Computed values

- orthorhombic MgTi5Rh6 intermetallic [Immm]: r2SCAN resistivity times mean free path along worst axis 15.8 ×10⁻¹⁶ Ω m²
- hexagonal Sc3In: r2SCAN volume 23.1 Å³/atom; vs measured: volume = 23.13 Å³/atom (diffraction)
- orthorhombic La6Zn5Sn intermetallic [Cmmm]: r2SCAN permittivity at 633 nm (ε1) -5.1, permittivity at 633 nm (ε2) 22
- trigonal calcium bismuth indium bromide (CaBiInBr6) [P-31c]: r²SCAN+rVV10 shifted to the HSE06 gap refractive index at long wavelengths 2.11, electronic permittivity 4.45, refractive index at 589 nm 2.25, birefringence at long wavelengths 0.003, birefringence at 589 nm 0.004, Abbe number 9.4
- trigonal Br2 Cs3 H1 [P-3m1]: r²SCAN+SOC r2SCAN gap with the coupling 3.49 eV
- tetragonal CaZr2Ir2 intermetallic [I4/mmm]: r2SCAN electrons per atom (filled shells, Zr 4d) 3.1, band centre from the Fermi level (filled shells, Zr 4d) -2.37 eV, electrons per atom (filled shells, Ir 5d) 8.1, band centre from the Fermi level (filled shells, Ir 5d) -2.97 eV
- tetragonal strontium rhodium tin phosphide (SrRh2SnP) [P4/nmm]: r2SCAN calculated band gap with spin-orbit coupling 0.00 eV
- monoclinic Ce1 I2 Se2 [C2/m]: r²SCAN+rVV10 shifted to the HSE06 gap refractive index at 589 nm (along b) 2.26, refractive index at 589 nm (at 33° from c) 2.76, refractive index at 589 nm (at 12° from a) 3.29
- monoclinic C5H11NNiO7S [P21]: r²SCAN+rVV10 mean Bader basin volume (N) 10.1 Å³, mean Bader basin volume (H) 3.4 Å³, mean Bader basin volume (Ni) 8.9 Å³, mean Bader basin volume (C) 6.4 Å³, mean Bader basin volume (O) 16.3 Å³, mean Bader basin volume (S) 26.7 Å³
- hexagonal calcium palladium antimonide (Ca2Pd6Sb3) [P-62m]: r2SCAN reflectance (450 nm) 57 %, reflectance (550 nm) 56 %, reflectance (633 nm) 54 %, reflectance (650 nm) 53 %
- orthorhombic strontium iron niobium oxide (Sr4FeNbO8) [Cmmm]: r²SCAN+U energy above hull 0.0 meV/atom, density 5.26 g/cm³
- orthorhombic strontium gallium germanide (SrGaGe) [Imm2]: r2SCAN wavelength (dip in reflectance) 630 nm, reflectance (dip in reflectance) 32 %
- monoclinic C2H8AgClN2O4 [P21/c]: r²SCAN+rVV10 electrons per atom (filled shells, N 2p) 4.1, band centre from the valence band top (filled shells, N 2p) -5.83 eV, electrons per atom (filled shells, H 1s) 0.6, band centre from the valence band top (filled shells, H 1s) -6.28 eV, electrons per atom (filled shells, Cl 3p) 1.4, band centre from the valence band top (filled shells, Cl 3p) -8.86 eV
- Ti6ZnAs2 [P-62m]: r2SCAN absorption of a small sphere in water (400 to 700 nm) 15 μm²/μm³, absorption of a small sphere in water (700 to 1350 nm) 4.2 μm²/μm³
- triclinic C5H8N6O [P-1]: r²SCAN+rVV10 electrons per atom (filled shells, C 2p) 2.2, band centre from the valence band top (filled shells, C 2p) -6.14 eV, electrons per atom (filled shells, H 1s) 0.5, band centre from the valence band top (filled shells, H 1s) -7.80 eV, electrons per atom (filled shells, O 2p) 5.0, band centre from the valence band top (filled shells, O 2p) -4.72 eV
- cubic NbWMo2 intermetallic [F-43m]: r2SCAN plasma frequency 7.20 eV, rms Fermi velocity 7.81 ×10⁵ m/s, resistivity times mean free path 8.28 ×10⁻¹⁶ Ω m²
- Sc6Au5Sn [Immm]: r2SCAN formation energy -0.81 eV/atom
- cubic cerium protactinium oxide (Ce2Pa2O7) [Fd-3m]: HSE06 calculated band gap 0.90 eV
- BiNiSe [P3m1]: r²SCAN+rVV10 quadrupole coupling size (Ni) 6.03 MHz, highest NQR line (Ni) 3.01 MHz, field gradient Vzz (Se) 6.70 ×10²¹ V/m², field gradient's asymmetry (Se) 0.00
- tetragonal TiNi9In2 intermetallic [P4/mmm]: r2SCAN interband ε2 (3 eV) 13, interband ε2 (5 eV) 6.9
- monoclinic zirconium vanadium fluoride (ZrV2F8) [C2/m]: r²SCAN+U energy above hull 60 meV/atom, density 3.93 g/cm³
- trigonal As6 Ca10 O24 Se1 [P-3]: r2SCAN hole mass (in the ab plane) 16 m_e, hole mass (along c) 30 m_e
- orthorhombic magnesium rhodium germanide (Mg2Rh5Ge) [Pbam]: r2SCAN absorption of a small sphere in water (400 to 700 nm) 15 μm²/μm³, absorption of a small sphere in water (700 to 1350 nm) 3.8 μm²/μm³
- Sr2Pt4Ga3P [P-4m2]: r2SCAN states at the Fermi level 0.41 per eV per atom